Calculated properties

In2AlAsSb2 (space group Imm2), at 3 GPa by PBE+D4 => average volume per atom 29 Å³/atom
GeBi2Te4, sheet by WC (remark: without LO-TO splitting) => highest Γ-point phonon frequency 159 1/cm
ordered In0.375Ga0.375Al0.25N (space group Cm), -3% biaxial strain in the (100) plane by PET-MAD-S 1.6 (machine-learned potential) => ΔE vs. the undeformed cell 26.82 meV per atom, average in-plane normal stress (+ tensile, − compressive) -11.93 GPa
ScInSe2Te, sheet by HSE06 hybrid DFT => theoretical minimum vertical band gap 1.519 eV
B11 ZrAg by DFT (PBEsol) => DOS within ~0.2 eV of EF 0.556 states/eV per atom, mean Fermi speed 5.026 10⁵ m/s, GH 53.72 GPa, VRH-averaged elastic modulus E 140.5 GPa, elastic tensor component C11 163.9 GPa, elastic tensor component C12 101.6 GPa
wurtzite InSb, +0.75% uniaxial strain along [1-100] by DFT-LDA => ΔE vs. the undeformed cell 0.311 meV per atom, uniaxial stress (tension positive) 0.424 GPa
YIn5N6 (space group C2/m) by PET-OMat-S (machine-learned potential) => GH 87.55 GPa, VRH-averaged elastic modulus E 223.2 GPa, Poisson's ratio (Voigt–Reuss–Hill average) 0.275, polycrystalline P-wave velocity 6.032 km/s, isotropic aggregate VS 3.363 km/s, θD from elastic constants 469.9 K
FeOF (space group Pmn21), -2.4% biaxial strain in the (001) plane by PET-OMat-S (machine-learned potential) => average volume per atom 11 Å³/atom
LaLuO3 (space group P3m1), +1.5% biaxial strain in the (0001) plane, other dimensions held by DFT (PBE) => nearest-neighbor distance averaged over all atoms 2.348 Å, minimum first-shell coordination distance d_min of O 2.180 Å, first-shell O bond distance (max.) 3.169 Å
NaHSeO4 (space group P21/c), +1.2% uniaxial strain along [001] by r2SCAN meta-GGA => average volume per atom 13 Å³/atom [lab value: unstrained NaHSeO4 (P21/c): volume = 13.01 Å³/atom (diffraction)]
LaPd2P2 (space group I4/mmm) by DFT (PBE) => average volume per atom 18 Å³/atom
Ag6InSn (space group P4/mmm), -1% uniaxial strain along [001] by DFT (PBEsol) => theoretical bandgap 0.0 eV
SnPtSSe3, sheet by r2SCAN meta-GGA (remark: doubtful) => ionization potential 5.7 eV
TiSiO4 (space group C2/m) by DFT (PBE) => theoretical bandgap 2.5 eV
TiO2 (space group P3121), -0.8% uniaxial strain along [1-100] by HSEsol => theoretical minimum vertical band gap 5.049 eV [lab value: unstrained TiO2 (anatase, I41/amd): smallest direct gap = 3.5 eV]
NaFeAs (space group P4/nmm), +1% uniaxial strain along [001] by revPBE (remark: doubtful) => DOS within ~0.2 eV of EF 0.516 states/eV per atom
PtSn4-type IrSn4, +0.75% biaxial strain in the (001) plane by MACE-MPA-0 (machine-learned potential) => ΔE vs. the undeformed cell 0.933 meV per atom, average in-plane normal stress (+ tensile, − compressive) 0.835 GPa
Pd2InSb (space group Pmma), +2% biaxial strain in the (010) plane by DFT (PBE) => average volume per atom 21 Å³/atom
K2SrSnBr6 (space group P4/m), at 4 GPa by CHGNet 0.3.0 (machine-learned potential) => average volume per atom 33 Å³/atom
Sn2PNCl2, sheet by DFT (PBEsol) => directionally averaged hole effective mass (harmonic mean) 0.251 m_0
LiCu3In2 (space group P-6m2) by PW91 => DOS within ~0.4 eV of EF 0.370 states/eV per atom
3R-LaCuO2 by DFT (PBE) => enthalpy of formation -2.3 eV/atom
MoSTe (space group P-3m1), -0.8% biaxial strain in the (0001) plane by DFT-LDA => ΔE vs. the undeformed cell 1.900 meV per atom, average in-plane normal stress (+ tensile, − compressive) -1.868 GPa
CoPdSbAs (space group Pmm2), -2.4% biaxial strain in the (001) plane by LAK => DOS within ~0.2 eV of EF 0.502 states/eV per atom